| compound | space group | method | theoretical direct band gap [eV] | experiment |
|---|---|---|---|---|
| monoclinic Se | No. 15 | M05 | 2.950 | Se (P3221): smallest direct gap = 1.95 eV (at an unstated temperature) |
| tetragonal Ca₄SbS₂Cl | No. 139 | TPSSh | 1.904 | - |